{"formula": "Al4As4In3P3", "sg": "R3m", "case": "+0.8% isotropic strain within the (0001) plane", "xc": "GGA-PBEsol", "a-axis lattice constant [Å]": 4.107, "c [Å]": 69.71, "density ρ [g cm⁻³]": 4.135, "mean nearest-neighbour distance [Å]": 2.485, "shortest center-to-vertex distance in the In coordination polyhedron [Å]": 2.528, "longest center-to-vertex distance in the In coordination polyhedron [Å]": 2.574}
{"formula": "Na2OSb2Ti2", "sg": "I4/mmm", "xc": "r²SCAN", "magnetic moment per atom [Bohr magnetons per atom]": 0.2}
{"formula": "S5SeSn2Zr", "case": "2D slab, fixed Sn2GeS5Se cell", "xc": "GGA-PBE", "harmonic mean of the directional hole effective masses [m_0]": 0.323}
{"formula": "Fe2Co2PdNi3", "sg": "Pmm2", "xc": "EAM (force field)", "shear modulus (VRH average) [GPa]": 54.44, "Hill Young's modulus EH [GPa]": 145.9}
{"formula": "CdPbSe2", "sg": "P4/mmm", "xc": "LAK", "V/N [Å³ per atom]": 28}
{"formula": "CsPbBr2Cl", "sg": "P4/mmm", "case": "+2% biaxial strain in the (110) plane", "xc": "DFT-LDA", "perpendicular strain ε⊥ along the (110) normal [%]": -2.088}
{"formula": "BiH2O4Y", "sg": "Pm", "xc": "GW (G0W0 from PBE)", "theoretical Eg [eV]": 3.8}
{"formula": "Re2SeTa2Te7", "sg": "P3m1", "case": "at 1.5 GPa", "xc": "r²SCAN", "N(E) within ~0.4 eV of EF [states/eV per atom]": 0.661}
{"formula": "HfO8Ti2Zr", "sg": "Pm", "xc": "SevenNet-l3i5 (machine-learned potential)", "V/N [Å³ per atom]": 19}
{"formula": "AlBi2I2Pd3", "sg": "I-4m2", "xc": "DFT-LDA", "formation enthalpy [eV atom⁻¹]": -0.5}
{"formula": "CuPbS2", "sg": "P4/mmm", "xc": "r²SCAN", "V/N [Å³ per atom]": 20}
{"formula": "1T-HfSe2", "sg": "P-3m1", "xc": "PBE+D3(BJ)", "stiffness matrix element C33 [GPa]": 45.87, "stiffness matrix element C44 [GPa]": 14.29, "Poisson's ratio (Voigt–Reuss–Hill average)": 0.203}
{"formula": "YSc2N3", "sg": "P4/mmm", "case": "-0.75% biaxial strain in the (100) plane", "xc": "PET-MAD-S 1.6 (machine-learned potential)", "strain energy Es [meV/atom]": 1.813, "average in-plane normal stress (+ tensile, − compressive) [GPa]": -3.108}
{"formula": "Li16Nb2N8O", "sg": "R-3", "xc": "PET-OMat-S (machine-learned potential)", "V/N [Å³ per atom]": 10}
{"formula": "Cd5SSe2Te2", "sg": "R3m", "xc": "GGA-PBE", "remark": "doubtful: it includes the strain energy of another functional's geometry", "formation enthalpy [eV atom⁻¹]": -0.4}
{"formula": "AsGa8P7", "sg": "Cm", "xc": "HSE", "theoretical Eg [eV]": 2.2}
{"formula": "AlIn3P4", "sg": "Amm2", "case": "-1% uniaxial deformation along [010]", "experiment": "AlIn3P4 (alloy, P63mc): band gap = 2.05 eV (nanostructure, 300 K, cathodoluminescence)", "xc": "GGA-PBE", "theoretical Eg [eV]": 1.0}
{"formula": "AsK3", "sg": "Fm-3m", "case": "+2% isotropic strain within the (110) plane", "xc": "HSE06@PBE", "theoretical Eg [eV]": 1.2}
{"formula": "CuO6TeZr", "sg": "P4_2nm", "xc": "GGA-PBEsol", "density ρ [g cm⁻³]": 5.959, "mean nearest-neighbour distance [Å]": 1.969, "a-axis lattice constant [Å]": 4.762, "c [Å]": 9.298, "average distance from the Te site to its 6 nearest neighbors [Å]": 1.943}
{"formula": "HgMg2O4Zn", "sg": "P4mm", "xc": "PBE+D3", "remark": "doubtful", "N(E) within ~0.2 eV of EF [states/eV per atom]": 0.041}
{"formula": "Bi2NbTa", "sg": "Imm2", "xc": "GGA-PBE", "lowest q = 0 optical phonon frequency ν_opt (minus sign if imaginary) [cm⁻¹]": 77.88}
{"formula": "Pt2Mo-type Ni2V", "case": "+0.75% isotropic strain within the (010) plane", "xc": "GGA-PBE", "N(E) within ~0.2 eV of EF [states/eV per atom]": 0.859, "mean Fermi velocity ⟨vF⟩ [10⁵ m/s]": 3.429}
{"formula": "GeH2", "sg": "P4_32_12", "case": "[100], [001] shear strain component = +2.25%", "xc": "HSE06@PBE", "theoretical minimum direct band gap [eV]": 1.995}
{"formula": "GeNiPdSi", "sg": "P2_1/m", "case": "+1.5% isotropic strain within the (001) plane", "xc": "GGA-PBE", "N(E) within ~0.2 eV of EF [states/eV per atom]": 0.352, "strain energy Es [meV/atom]": 3.658, "average in-plane normal stress (+ tensile, − compressive) [GPa]": 2.757}
{"formula": "Co3MoRu3W", "sg": "P-6m2", "case": "at 20 GPa", "xc": "GGA-PBE", "V/N [Å³ per atom]": 12}
{"formula": "ilmenite-type LiNbO3", "sg": "R-3", "experiment": "LiNbO3 (rhombohedral, R3c): formation enthalpy = -1342 kJ/mol, or -2.782 eV/atom (powder, 298 K, oxide melt solution calorimetry with thermochemical cycle)", "xc": "GGA-PBEsol", "formation enthalpy [eV atom⁻¹]": -2.6}
{"formula": "CaO6SrTi2", "sg": "P4/mmm", "xc": "GGA-PBE", "conduction-band effective mass [m_0]": 0.57}
{"formula": "Ta2O5", "sg": "Cmmm", "case": "started as P2/m", "experiment": "Ta2O5 (phase not stated): static permittivity = 26 (approximate)", "xc": "r²SCAN", "ε(0)": 288}
{"formula": "Al2LaO6Y", "sg": "P4/mmm", "case": "[110], [001] shear strain component = +1.5%", "xc": "GGA-PBEsol", "conduction-band effective mass [m_0]": 0.50}
{"formula": "CCrHf", "sg": "P3m1", "xc": "DFT-LDA", "N(E) within ~0.2 eV of EF [states/eV per atom]": 1.098, "mean Fermi velocity ⟨vF⟩ [10⁵ m/s]": 1.653, "highest spin moment of any atom [Bohr magnetons]": 0.000}
{"formula": "MgLi2", "sg": "Fd-3m", "case": "+2% biaxial strain in the (001) plane", "xc": "GGA-PBEsol", "remark": "doubtful", "lowest q = 0 optical phonon frequency ν_opt (minus sign if imaginary) [cm⁻¹]": -38.61}
{"formula": "Ge2IrNiPd2", "sg": "P-4m2", "case": "uniaxial strain ∥ [001]: +1.6%, transverse dimensions constant", "xc": "GGA-PBE", "N(E) within ~0.2 eV of EF [states/eV per atom]": 0.385, "strain energy Es [meV/atom]": 3.123, "σ (uniaxial, tension positive) [GPa]": 4.319}